Calculated properties

Task: estimate the MACE-MPA-0 (machine-learned potential) result for zinc-blende SiGe (F-43m) (-1.2% uniaxial strain along [001]).
Answer: energy difference ΔE with respect to the unstrained lattice 0.768 meV atom⁻¹ and uniaxial stress (+ tensile, − compressive) -0.931 GPa

Task: estimate the DFT-r2SCAN result for ZrWCSi (R3m, rhombohedral).
Answer: formation energy from the elements -0.33 eV/atom

Task: estimate the DFT-r2SCAN result for V5W2 (R-3m) (on the lattice of Ta5W2).
Answer: mean NN distance 2.731 angstrom and first-shell ⟨d⟩ at the V site 2.959 angstrom

Q: What does CHGNet 0.3.0 (machine-learned potential) give for Sr$_{2}$UNiO$_{6}$ (strontium uranium nickel oxide) (Fm$\bar{3}$m, cubic)?
A: The isotropic aggregate V$_{P}$ is 4.816 km/s, the S-wave velocity of the polycrystalline material is 1.940 km/s and the Debye temperature (elastic) is 270.8 K.

Q: What does DFT-r2SCAN give for Zr$_{3}$MoCo$_{2}$Cu$_{2}$ intermetallic (P4mm, tetragonal) (lattice fixed to that of Ti$_{3}$MoCo$_{2}$Cu$_{2}$)?
A: The elastic tensor component C$_{33}$ is 329.2 GPa, the elastic tensor component C$_{44}$ is 101.6 GPa, the Poisson's ratio (Voigt–Reuss–Hill average) is 0.382, the isotropic aggregate V$_{P}$ is 6.222 km/s, the S-wave velocity of the polycrystalline material is 2.720 km/s and the Debye temperature (elastic) is 385.0 K.

Task: estimate the DFT-HSE06 result for PdNiSn intermetallic (P4/nmm, tetragonal).
Answer: density of electronic states g(E) within roughly 0.2 eV on either side of the Fermi level 0.171 states/eV per atom

Task: estimate the DFT-r2SCAN result for Nb$_{2}$B$_{3}$ (niobium boride) (Cmcm, orthorhombic).
Answer: formation energy from the elements -0.82 eV/atom

Task: estimate the HSE06+D3(BJ) result for C$_{3}$H$_{5}$Br$_{5}$NNb (Pna2$_{1}$, orthorhombic) (remark: without LO-TO splitting).
Answer: top zone-centre optical mode 3164 cm⁻¹

Task: estimate the optPBE-vdW result for Pd$_{7}$Ge (palladium germanide) (Fm$\bar{3}$m, cubic) (biaxial ε$_{∥}$ = +1.2%, (001) plane).
Answer: density of electronic states g(E) within roughly 0.2 eV on either side of the Fermi level 1.361 states/eV per atom, energy difference ΔE with respect to the unstrained lattice 1.170 meV atom⁻¹ and mean biaxial stress (tension positive) 1.014 GPa

Q: What does DFT-r2SCAN give for Ti$_{5}$Pb intermetallic (Cmmm, orthorhombic)?
A: The mean atomic volume is 18.3 Å³ per atom.

Experimentally, unstrained YbAsO4 (I41/amd) has a = 6.971, c = 6.24 Å (diffraction).
Task: estimate the DFT-HSE06 result for zircon-type ytterbium arsenate (uniaxial strain ∥ [001]: +3%).
Answer: a-axis lattice constant 6.886 angstrom, c-axis length 6.408 angstrom, mass per unit volume 6.819 g/cm³, mean NN distance 1.783 angstrom, d$_{min}$(Yb–first shell) 2.230 angstrom and first-shell Yb bond distance (max.) 2.433 angstrom

Task: estimate the rVV10 result for C$_{4}$H$_{8}$N$_{2}$O$_{4}$ (C2/m, monoclinic) (external pressure of 6 GPa).
Answer: calculated energy gap 2.78 eV

Q: What does B1WC give for BaCa$_{3}$S$_{4}$ (barium calcium sulfide) (Cmmm, orthorhombic) (Imma-type ordering) (remark: doubtful: it includes the strain energy of another functional's geometry)?
A: The total energy with respect to the Cmmm-ordered phase is -0.029 meV atom⁻¹.

Task: estimate the PET-OMat-S (machine-learned potential) result for HfMn2Ni9 (P4/mmm).
Answer: softest optical mode frequency at q = 0 (negative if unstable) 95.52 cm⁻¹

Task: estimate the HSEsol result for an isolated sheet of zinc chloride (ZnCl$_{2}$) (in-plane strain: -0.75%, biaxial).
Answer: ionisation energy 8.71 eV

Q: What does DFT-HSE06 give for ScV2 (P6/mmm) (+2% biaxial strain in the (0001) plane)?
A: The mean atomic volume is 16.7 Å³ per atom.